Simulation summary

| Compound | Space group | Case | Method | Remark | Result | measured |
|---|---|---|---|---|---|---|
| Ba2Te6TiZr | P-3m1 | - | PBEsol | - | density of states within about 0.2 eV of the Fermi energy 0.456 states/eV per atom | - |
| O8Ti2VW | Pmmm | constrained to the HfWTi2O8 lattice | LDA | doubtful: the average over energy may be far from the value at the Fermi level itself, and can even change the other way | density of states within about 0.4 eV of the Fermi energy 0.567 states/eV per atom; spin polarisation of the electronic states near the Fermi level 38.16 % | - |
| wurtzite cadmium(II) selenide | P63mc | - | PBEsol | - | elastic-constant Debye temperature TD 175.1 K | Debye temperature = 180 K |
| Ba2O6TiZr | Pmm2 | - | GLLB-SC | doubtful: the result may have an error that comes from the set-up or the analysis | CBM effective mass 1.42 mₑ | - |
| B3CrMn4O10 | Cm | - | PBE+U | - | net spin moment 0.17 μB/atom | - |
| cubic barium dichloride | Fm-3m | +0.75% strain applied along the [001] axis | PBE | - | crystal density 3.441 g/cm³; average nearest-neighbor distance ⟨dNN⟩ 3.196 angstrom; shortest Cl nearest-neighbour distance 3.196 angstrom; maximum distance from Cl to its first-shell neighbors 3.196 angstrom; average lateral strain -0.195 % | unstrained BaCl2 (Pnma): density = 3.86 g/cm³ (anhydrous) |
| VZrS2Se2 | - | sheet | PBE | - | density of states within about 0.2 eV of the Fermi energy 0.519 states/eV per atom; spin polarisation of the electronic states near the Fermi level 83.98 %; maximum site-projected spin moment 1.233 Bohr magnetons | - |
| ReS2Se2W | P-6m2 | - | optB88-vdW | - | density of states within about 0.2 eV of the Fermi energy 0.454 states/eV per atom; Hill shear modulus 30.64 GPa; Hill-averaged Young's modulus 76.15 GPa; single-crystal elastic constant C11 164.5 GPa; single-crystal elastic constant C12 21.66 GPa; single-crystal elastic constant C13 21.53 GPa | - |
| GeHf2O8Si | Pm | - | PET-OMat-S (machine-learned potential) | without LO-TO splitting | highest Γ-point phonon frequency 840 cm-1 | - |
| β-elemental tin | - | under biaxial strain of -1.5% in the (001) plane | PBEsol | - | cell volume per atom 26.1 Å3/atom | unstrained Sn (I41/amd): volume = 27.05 Å³/atom (diffraction) |
| K3Na3Cu6As4 | Cm | - | PBE | doubtful: it includes the strain energy of another functional's geometry | formation enthalpy -0.28 eV atom⁻¹ | - |
| Hf2S3Se3Ti | P3m1 | - | PBEsol | doubtful: it includes the strain energy of another functional's geometry | formation enthalpy -1.42 eV atom⁻¹ | - |